{"formula": "hcp Pb", "sg": "P63/mmc", "xc": "PET-OMat-S (machine-learned potential)", "volume [Å³ per atom]": 32.4, "measured": "volume = 29.31 Å³/atom (diffraction)"}
{"formula": "tetragonal strontium acetylide", "sg": "I4/mmm", "case": "+3% strain applied along the [001] axis", "xc": "DFT-PBE", "mean transverse strain [%]": -0.439}
{"formula": "tetragonal ordered Si0.5Ge0.25Sn0.25", "sg": "P-4m2", "case": "biaxially strained by -1.5% in the (001) plane", "xc": "MACE-MPA-0 (machine-learned potential)", "volume [Å³ per atom]": 24.2}
{"formula": "TlSe-type thallium indium telluride", "xc": "GLLB-SC", "mean electron effective mass [electron masses]": 0.17}
{"formula": "CuAu-ordered GaP0.5As0.5", "case": "[001] axis strained by +1%, remaining dimensions unchanged", "xc": "GFN1-xTB (tight binding)", "energy relative to the unstrained cell [meV/atom]": 0.675, "uniaxial stress, positive in tension [GPa]": 0.926}
{"formula": "monoclinic ordered WGe0.5Si0.5O4", "sg": "C2/m", "xc": "DFT-PBE", "mean distance from the W site to its 6 nearest neighbours [Å]": 2.041}
{"formula": "tetragonal AlLuN2", "sg": "I4_1/amd", "xc": "LAK", "remark": "doubtful", "mean electron effective mass [electron masses]": 0.35}
{"formula": "trigonal GaYN2", "sg": "P3m1", "xc": "MACE-MPA-0 (machine-learned potential)", "formation energy [eV per atom]": -0.89}
{"formula": "cubic Fe4InNaO8", "sg": "F-43m", "xc": "MACE-MPA-0 (machine-learned potential)", "remark": "not the ground state", "shear modulus (Hill average) [GPa]": 49.56, "Young's modulus (Hill average) [GPa]": 131.5, "elastic constant C11 [GPa]": 164.1, "elastic constant C12 [GPa]": 106.9, "elastic constant C44 [GPa]": 71.62}
{"formula": "tetragonal SnMgO2", "sg": "P4mm", "xc": "r2SCAN+D3(BJ)", "volume [Å³ per atom]": 17.2}
{"formula": "monoclinic Ni3PdGe2Si2", "sg": "Pm", "case": "biaxially strained by +2% in the (001) plane", "xc": "PET-MAD-S 1.6 (machine-learned potential)", "volume [Å³ per atom]": 13.6}
{"formula": "tetragonal elemental tin (Sn)", "sg": "P4/nmm", "case": "+2% strain applied along the [001] axis", "xc": "DFT-PBEsol", "volume [Å³ per atom]": 26.3, "measured": "unstrained Sn (I41/amd): volume = 27.05 Å³/atom (diffraction)"}
{"formula": "cubic CdPt2Ca", "sg": "Fm-3m", "xc": "DFT-PBEsol", "lowest optical phonon at the zone centre (negative if imaginary) [cm⁻¹]": 71.22}
{"formula": "rhombohedral GeSc2Te4", "sg": "R-3m", "xc": "DFT (LDA)", "volume [Å³ per atom]": 27.5}
{"formula": "monoclinic hafnium(IV) chloride (HfCl4)", "sg": "P2/c", "xc": "PBE+D3(BJ)", "remark": "doubtful", "hole mass (harmonic mean over directions) [m_e]": 1.780}
{"formula": "KAgBrI", "sg": "R3m", "case": "at 1.5 GPa", "xc": "HSEsol", "calculated band gap [eV]": 3.24}
{"formula": "rhombohedral C3S", "sg": "R3m", "xc": "PBE+D3(BJ)", "remark": "doubtful: it includes the strain energy of another functional's geometry", "formation energy [eV per atom]": -3.05, "measured": "formation enthalpy = -700.6 kcal/mol (hatrurite)"}
{"formula": "monoclinic VHfO4", "sg": "Pc", "case": "biaxially strained by +1.5% in the (010) plane", "xc": "SevenNet-0 (machine-learned potential)", "energy relative to the unstrained cell [meV/atom]": 3.428, "mean in-plane stress, positive in tension [GPa]": 3.328}
{"formula": "hexagonal ordered In0.25Al0.75", "sg": "P6_3/mmc", "xc": "DFT-PBEsol", "calculated band gap [eV]": 0.00}
{"formula": "trigonal ordered In0.5Ga0.5P", "sg": "P3m1", "xc": "GW (G0W0 from LDA)", "calculated band gap [eV]": 1.04, "measured": "In0.5Ga0.5P (alloy, F-43m): band gap = 1.9 eV (298 K, direct, random alloy (disordered Ga/In))"}
{"formula": "nickel (Ni)", "case": "ferromagnetic", "xc": "DFT-PBE", "density of states within about 0.4 eV of the Fermi level [states/eV per atom]": 1.489, "spin polarisation near the Fermi level [%]": -65.33, "largest spin moment on one atom [μB]": 0.656, "measured": "Ni (Fm-3m): ordered moment = 0.6 μB (for Ni, reduced to saturation at 0 K)"}
{"formula": "rhombohedral ordered Na0.5Li0.5NbSe3", "sg": "R3", "xc": "DFT-PBE", "remark": "doubtful", "static dielectric constant": 61.6}
{"formula": "monoclinic NiPtMo2Si4", "sg": "Pm", "xc": "revPBE", "density of states within about 0.2 eV of the Fermi level [states/eV per atom]": 0.319}
{"formula": "paraelectric hexagonal YMnO3", "sg": "P63/mmc", "xc": "DFT-PBE", "largest spin moment on one atom [μB]": 3.612, "measured": "YMnO3 (hexagonal YMnO3 type, P63cm): ordered moment = 3.5 μB (for Mn, neutron diffraction)"}
{"formula": "monoclinic ordered InGa0.5Al0.5O3", "sg": "Cm", "xc": "DFT-PBEsol", "volume [Å³ per atom]": 11.6}
{"formula": "2H-VTe2", "sg": "P63/mmc", "xc": "r2SCAN+rVV10", "net magnetic moment [μB per atom]": 0.33}
{"formula": "monoclinic ordered Co2Hf0.5Zr0.5Si2", "sg": "C2/m", "xc": "MACE-MPA-0 (machine-learned potential)", "remark": "without LO-TO splitting", "highest zone-center phonon frequency [cm⁻¹]": 470}
{"formula": "rhombohedral ordered ZnS0.6Se0.2Te0.2", "sg": "R3m", "xc": "DFT-PBEsol", "remark": "doubtful: the gap is so narrow that the bands may be inverted", "hole mass (harmonic mean over directions) [m_e]": 0.234}
{"formula": "orthorhombic sodium lanthanum titanate (NaLaTi2O6)", "sg": "Imm2", "xc": "DFT-HSE06", "calculated smallest direct gap [eV]": 3.523}
{"formula": "monoclinic ZrGe3Si2N8", "sg": "Pm", "xc": "MACE-MPA-0 (machine-learned potential)", "volume [Å³ per atom]": 12.8}
{"formula": "rhombohedral ordered Sn0.5Ge0.5Se", "sg": "R-3m", "xc": "DFT-r2SCAN", "volume [Å³ per atom]": 24.6}
{"formula": "monoclinic NiPdPt2Ge4", "sg": "Pm", "xc": "DFT-PBEsol", "lattice constant a [Å]": 5.619, "lattice constant b [Å]": 3.618, "lattice constant c [Å]": 6.049, "density [g/cm³]": 11.42, "mean distance to the nearest neighbour [Å]": 2.442, "β of the conventional cell [°]": 90.16}